First-principles data

lanthanum(II) bromide (P6_3/mmc, No. 194)
functional: GGA-PBE
volume: 39.0 Å³/atom
expt.: volume = 33.71 Å³/atom (diffraction)

PtIn2Te4 (I4/m)
functional: r²SCAN
density: 6.62 g/cm³
energy above competing phases: 59 meV/atom
cohesive energy: 3.20 eV/atom

Ta2CuSnAs4 (I-42m, No. 121)
functional: r²SCAN
largest atomic moment: 0.32 μB
magnetisation: 0.00 T
size of the spin polarisation at Fermi level: 0.0 %
lead of parallel spins over the best other order: -5 meV per magnetic atom

LiTiCl4 (I-4m2)
functional: r2SCAN+U
density: 2.42 g/cm³
energy above competing phases: 66 meV/atom

Ca2Ni2B (C2/c)
functional: r²SCAN
bulk modulus: 59 GPa

lithium nickel dioxide (P2_1/c, No. 14)
functional: r2SCAN+U
formation energy: -1.50 eV/atom
expt.: LiNiO2 (R-3m): formation enthalpy = -593.2 kJ/mol (powder, 298 K, high-temperature oxide melt drop solution calorimetry)

La2Pd2Cu15 (R-3m, No. 166)
functional: r²SCAN
volume: 14.3 Å³/atom

C2Cl4F2 (C2/m, No. 12)
functional: HSE
calculated least direct gap: 6.64 eV